At the r2SCAN level, a neutral missing silver atom (v_Ag) (site 5 of 7) in PtPdAg14 (#38) (32-site supercell) shows an average DOS within approximately ±0.4 eV of the Fermi level of 0.297 states/eV per atom.

According to r2SCAN, the Ti2Ir3Sn2(11-20) surface (#160) (slab thickness = 6.6 Å) has a surface energy σ of 1.5 J/m2.

At the r²SCAN+rVV10 level, ZrTiSeTe3 (Pm) shows an E_form of -1.0 eV atom⁻¹.

According to AM05, a neutral missing aluminum atom (v_Al) in KNaAl2Si2 (#99) (48-site supercell) (remark: doubtful) has a total magnetization of the cell of 0.496 μB and a largest local magnetic moment (spin contribution) of 0.024 μB.

According to HSE06, the KLiCu2Cl4(100) surface (#23) (slab thickness = 12.7 Å) has a valence band maximum below the vacuum level of 6.5 eV.

At the r2SCAN level, the Ta3Ag2(110) surface (#139) (slab thickness = 4.7 Å) shows a surface energy σ of 1.9 J/m2.

At the r2SCAN level, neutral interstitial germanium (Ge_i) in SnGe4O9 (#5) (28-site supercell) shows a largest displacement of a host atom of 1.479 Å.

According to r²SCAN+D3(BJ), scandium at the tantalum position (Sc_Ta) in 2Ha-tantalum diselenide (1 in every 8 substituted) has a ΔE_sub of -1.3 eV.

At the TASK level, the BaAg2HfSe4(010) surface (#23) (slab thickness = 11.4 Å) shows an electron affinity χ of 3.4 eV.

According to HSE06, a (101)-oriented slab of ScAgAs2 (slab thickness of about 11 Å, indexed in the ordered cell, Ag atoms nearest the surface replaced with Cd) has an electron work function of 3.2 eV.

According to HSE06, a neutral Mg vacancy in RbNaMg2Bi2 (P4mm) (24-atom cell) (remark: doubtful: a missing or small moment may come from starting with too little spin, or none) has a total magnetization of the cell of 0.000 μB and a largest local magnetic moment (spin contribution) of 0.000 μB.

At the PBEsol level, Ta5Nb3 (P4/mmm) (remark: without LO-TO splitting) shows a highest phonon wavenumber at q = 0 (without LO–TO splitting) of 199 1/cm.

As measured, SrS (Fm-3m) has a volume of 27.14 Å³/atom (diffraction). According to r2SCAN, rocksalt strontium sulfide (#225) has a volume of 28 Å3/atom.

At the LDA level, Ca3MgIn4 (#123) shows an average DOS within approximately ±0.2 eV of the Fermi level of 0.389 states/eV per atom.

At the PBEsol level, Cu2AlGaSe2Te2 (C2) shows a hole eff. mass (directional harmonic avg.) of 0.170 m₀, a G_Hill of 27.17 GPa, a Hill Young's modulus EH of 71.34 GPa, a highest Γ-point phonon frequency of the simulation cell of 326.9 1/cm, a CuAlSeTe–CuGaSeTe mixing energy (I212121 endmembers as reference) of 0.549 meV per atom and a Poisson's ratio from the Hill-averaged bulk and shear moduli of 0.313.

According to PBEsol, the (100) surface of TaP (I41md) (6.6 Å film) has a surface energy σ of 3.0 J/m2.